Simulation summary

[SCAN] Na2O in Fm-3m: volume = 13.7 Å³ per atom [experiment: volume = 14.25 Å³/atom (diffraction)]
[B3LYP] filled skutterudite EuOs4Sb12 (remark: in its own antiferromagnetic order): net moment = 0.00 μB per atom [experiment: saturation moment per atom = 0.3529 μB (1.8 K, magnetisation)]
[SCAN] monoclinic ZrO2: energy of formation = -3.79 eV per atom [experiment: formation enthalpy = -258.2 kcal/mol (baddeleyite)]
[vdW-DF2] Cr7C3 in Pnma: volume = 9.9 Å³ per atom [experiment: volume = 9.63 Å³/atom (diffraction)]
[SCAN] Sr3Cu2Sc2O5S2 in I4/mmm: volume = 15.2 Å³ per atom [experiment: volume = 15.42 Å³/atom (diffraction)]
[QSGW with the vertex] antifluorite K2Se in Fm-3m, structure relaxed with r2SCAN+rVV10: computed band gap = 4.39 eV
[r2SCANh] B2 CsCl: bulk modulus = 18 GPa [experiment: bulk modulus = 18.2 GPa (CsCl type)]
[HSEsol] hexagonal Na3Sb in P63/mmc: lattice constant a = 5.299 Å, lattice constant c = 9.414 Å [experiment: a = 5.36, c = 9.5 Å (α, hexagonal)]